21R-SiC (R3m), +1% biaxial strain in the (0001) plane by DFT (PBEsol) → a-axis lattice constant 3.112 angstrom, c 52.78 angstrom, ρ 3.159 g/cm^3, mean distance to the closest neighbouring atom 1.893 angstrom, shortest center-to-vertex distance in the Si coordination polyhedron 1.891 angstrom, longest Si–neighbour distance in the first coordination sphere 1.902 angstrom; vs expt.: unstrained SiC (21R, R3m): a = 3.08, c = 52.89 Å; unstrained SiC (phase not stated): density 3.22 g/cm³ (298 K)
GaY2As3 (#63), at p = 6 GPa by DFT (PBE) → a-axis lattice constant 4.314 angstrom, b 25.17 angstrom, c 5.666 angstrom, ρ 5.099 g/cm^3, mean distance to the closest neighbouring atom 2.584 angstrom
ordered Ba0.5Sr0.5TiO3 (#8), (001)-plane biaxial strain: +1.5% by DFT (PBEsol) → a-axis lattice constant 5.664 angstrom, b 5.657 angstrom, c 7.778 angstrom, ρ 5.552 g/cm^3, mean distance to the closest neighbouring atom 2.053 angstrom, shortest center-to-vertex distance in the O coordination polyhedron 1.872 angstrom
Li2MnF6 (#164) by DFT (PBEsol) → a-axis lattice constant 8.496 angstrom, c 4.379 angstrom, ρ 3.326 g/cm^3, mean distance to the closest neighbouring atom 1.854 angstrom, shortest center-to-vertex distance in the Li coordination polyhedron 1.979 angstrom, longest Li–neighbour distance in the first coordination sphere 2.082 angstrom; vs expt.: a = 8.42, c = 4.59 Å (diffraction)
TaNiSi (#216) by DFT (PBEsol) → a-axis lattice constant 5.611 angstrom, ρ 10.07 g/cm^3, mean distance to the closest neighbouring atom 2.430 angstrom
CuAu-I-type GaSb0.5As0.5 by DFT (PBE) → a-axis lattice constant 4.240 angstrom, c 5.990 angstrom, ρ 5.184 g/cm^3, mean distance to the closest neighbouring atom 2.569 angstrom, shortest center-to-vertex distance in the Sb coordination polyhedron 2.652 angstrom, longest Sb–neighbour distance in the first coordination sphere 2.652 angstrom
ordered CdSn0.5Ge0.5O3 (#146), (0001)-plane biaxial strain: +1.6% by DFT (PBE) → a-axis lattice constant 5.474 angstrom, c 14.98 angstrom, ρ 6.564 g/cm^3, mean distance to the closest neighbouring atom 2.036 angstrom, shortest center-to-vertex distance in the Sn coordination polyhedron 2.095 angstrom, longest Sn–neighbour distance in the first coordination sphere 2.145 angstrom
ordered YSc0.5In0.5N2 (#160), (0001)-plane biaxial strain: -1.5% by DFT (PBEsol) → a-axis lattice constant 3.302 angstrom, c 32.50 angstrom, ρ 6.389 g/cm^3, mean distance to the closest neighbouring atom 2.318 angstrom, shortest center-to-vertex distance in the In coordination polyhedron 2.321 angstrom, longest In–neighbour distance in the first coordination sphere 2.348 angstrom
IrCoGeSi (#4), (001)-plane biaxial strain: +3% by DFT (PBE) → a-axis lattice constant 4.849 angstrom, b 4.797 angstrom, c 4.625 angstrom, ρ 10.86 g/cm^3, mean distance to the closest neighbouring atom 2.381 angstrom, shortest center-to-vertex distance in the Si coordination polyhedron 2.356 angstrom
YZn3CoO6 (#160) by PBE+U → a-axis lattice constant 3.421 angstrom, c 40.69 angstrom
Sm2YCdZn4 (#166) by DFT-LDA → a-axis lattice constant 4.854 angstrom, c 24.01 angstrom, ρ 7.762 g/cm^3, mean distance to the closest neighbouring atom 2.951 angstrom, shortest center-to-vertex distance in the Y coordination polyhedron 2.990 angstrom, longest Y–neighbour distance in the first coordination sphere 3.012 angstrom
NbWS2Te2 (#187) by PBE+D3(BJ) → a-axis lattice constant 3.383 angstrom, c 12.70 angstrom, ρ 7.867 g/cm^3, mean distance to the closest neighbouring atom 2.600 angstrom, shortest center-to-vertex distance in the S coordination polyhedron 2.484 angstrom, longest S–neighbour distance in the first coordination sphere 2.484 angstrom
InAl5N6 (#8), (100)-plane biaxial strain: +1.2% by DFT (r2SCAN) → a-axis lattice constant 11.55 angstrom, b 3.204 angstrom, c 7.623 angstrom, ρ 4.072 g/cm^3, mean distance to the closest neighbouring atom 1.911 angstrom, shortest center-to-vertex distance in the In coordination polyhedron 2.097 angstrom
YMo4N5 (#123), under uniaxial strain of -1.5% in the [001] direction by DFT (PBEsol) → a-axis lattice constant 7.366 angstrom, c 3.224 angstrom, ρ 5.152 g/cm^3, mean distance to the closest neighbouring atom 1.926 angstrom, shortest center-to-vertex distance in the Mo coordination polyhedron 1.876 angstrom, longest Mo–neighbour distance in the first coordination sphere 1.941 angstrom
Ba3GeO5 (#140) by DFT-LDA (remark: doubtful) → a-axis lattice constant 7.136 angstrom
Ti3VO8 (#115), under uniaxial strain of -3% in the [001] direction by DFT (PBE) → a-axis lattice constant 3.819 angstrom, c 9.342 angstrom, ρ 3.931 g/cm^3, mean distance to the closest neighbouring atom 1.941 angstrom, shortest center-to-vertex distance in the O coordination polyhedron 1.933 angstrom, longest O–neighbour distance in the first coordination sphere 2.003 angstrom
SiO2 (#180) by DFT (PBE) → a-axis lattice constant 5.107 angstrom, c 5.588 angstrom, ρ 2.371 g/cm^3, mean distance to the closest neighbouring atom 1.623 angstrom, minimum nearest-neighbour distance for Si 1.623 angstrom; vs expt.: a = 5.01, c = 5.47 Å (β-quartz, high-temperature phase), density 2.533 g/cm³ (β-quartz)
YRe2SiC (#63), (001)-plane biaxial strain: -1% by DFT (PBE) → a-axis lattice constant 3.913 angstrom, b 10.82 angstrom, c 7.348 angstrom, ρ 10.71 g/cm^3, mean distance to the closest neighbouring atom 2.206 angstrom, shortest center-to-vertex distance in the Si coordination polyhedron 2.481 angstrom
GeSi2O6 (#21), at p = 9 GPa by DFT (PBEsol) → a-axis lattice constant 5.033 angstrom, b 8.602 angstrom, c 5.640 angstrom, ρ 3.058 g/cm^3, mean distance to the closest neighbouring atom 1.607 angstrom, shortest center-to-vertex distance in the Ge coordination polyhedron 1.713 angstrom
NbTiO4 (#65) by DFT (PBE) → a-axis lattice constant 6.683 angstrom, b 6.825 angstrom, c 2.984 angstrom, ρ 4.997 g/cm^3, mean distance to the closest neighbouring atom 2.003 angstrom
Na3Li3NiO4 (#186) by PBE+U → a-axis lattice constant 7.523 angstrom, c 5.345 angstrom
SrMn3Ge4O12 (#204) by PBE+U → a-axis lattice constant 7.496 angstrom
MnTiO3 (#161), at p = 8 GPa by DFT (r2SCAN) → a-axis lattice constant 5.121 angstrom, c 13.55 angstrom, ρ 4.885 g/cm^3, mean distance to the closest neighbouring atom 1.904 angstrom, shortest center-to-vertex distance in the Mn coordination polyhedron 2.057 angstrom, longest Mn–neighbour distance in the first coordination sphere 2.225 angstrom; vs expt.: MnTiO3 (LiNbO3 structure (MnTiO3 II), R3c) at ambient pressure: a = 5.205, c = 13.7 Å; MnTiO3 (LiNbO3 structure (MnTiO3-II), R3c) at ambient pressure: density 4.68 g/cm³
TaSiCSn (#8), at p = 0.5 GPa by DFT (PBEsol) → a-axis lattice constant 24.24 angstrom, b 3.080 angstrom, c 5.394 angstrom, ρ 8.568 g/cm^3, mean distance to the closest neighbouring atom 2.159 angstrom, average first-shell bond length around the Ta site 2.865 angstrom
TiTaSi4 (F222), -4.5% biaxial strain in the (001) plane by DFT (PBE) → a-axis lattice constant 4.602 angstrom, b 7.960 angstrom, c 8.817 angstrom, ρ 7.016 g/cm^3, mean distance to the closest neighbouring atom 2.540 angstrom, shortest center-to-vertex distance in the Ta coordination polyhedron 2.596 angstrom
ordered Si0.5Ge0.5 (#156), under uniaxial strain of +0.75% in the [0001] direction by DFT (PBEsol) → a-axis lattice constant 3.910 angstrom, c 19.52 angstrom, ρ 3.882 g/cm^3, mean distance to the closest neighbouring atom 2.398 angstrom, shortest center-to-vertex distance in the Si coordination polyhedron 2.377 angstrom, longest Si–neighbour distance in the first coordination sphere 2.427 angstrom
tetradymite-type Sb2SeTe2 (#166), (0001)-plane biaxial strain: +0.8% by PBE+D3(BJ) → a-axis lattice constant 4.225 angstrom, c 28.99 angstrom, ρ 6.420 g/cm^3, mean distance to the closest neighbouring atom 2.996 angstrom, shortest center-to-vertex distance in the Te coordination polyhedron 2.994 angstrom, longest Te–neighbour distance in the first coordination sphere 2.994 angstrom; vs expt.: unstrained Sb2SeTe2 (rhombohedral tetradymite, R-3m): a = 4.178, c = 29.896 Å (300 K, hexagonal setting, powder XRD)
ZnSnSSe (#38), at p = 6 GPa by DFT (r2SCAN) → a-axis lattice constant 3.839 angstrom, b 3.744 angstrom, c 11.28 angstrom, ρ 6.043 g/cm^3, mean distance to the closest neighbouring atom 2.500 angstrom, mean bond length between the Zn site and its 5 nearest neighbours 2.619 angstrom
AlB3As4 (#215) by DFT (PBEsol) → a-axis lattice constant 5.026 angstrom, ρ 4.696 g/cm^3, mean distance to the closest neighbouring atom 2.156 angstrom, shortest center-to-vertex distance in the Al coordination polyhedron 2.323 angstrom, longest Al–neighbour distance in the first coordination sphere 2.323 angstrom
WMo3 (R-3m), +2.4% uniaxial strain along [1-100] by DFT (PBE) → a-axis lattice constant 9.106 angstrom, c 2.725 angstrom, ρ 12.20 g/cm^3, mean distance to the closest neighbouring atom 2.725 angstrom, shortest center-to-vertex distance in the W coordination polyhedron 2.725 angstrom, longest W–neighbour distance in the first coordination sphere 2.804 angstrom
Pb2TiSnO6 (#107) by DFT (PBEsol) → a-axis lattice constant 5.657 angstrom, c 8.085 angstrom, ρ 8.690 g/cm^3, mean distance to the closest neighbouring atom 2.076 angstrom
NbN (#225), at p = 3 GPa by DFT (PBEsol) → a-axis lattice constant 4.359 angstrom, ρ 8.576 g/cm^3, mean distance to the closest neighbouring atom 2.179 angstrom, shortest center-to-vertex distance in the N coordination polyhedron 2.179 angstrom, longest N–neighbour distance in the first coordination sphere 2.179 angstrom, (V − V_0)/V_0 -0.873 %; vs expt.: NbN (Fm-3m) at ambient pressure: a = 4.391 Å (experiment quoted from Brauer); NbN (cubic, Fm-3m) at ambient pressure: density 8.47 g/cm³ (298 K)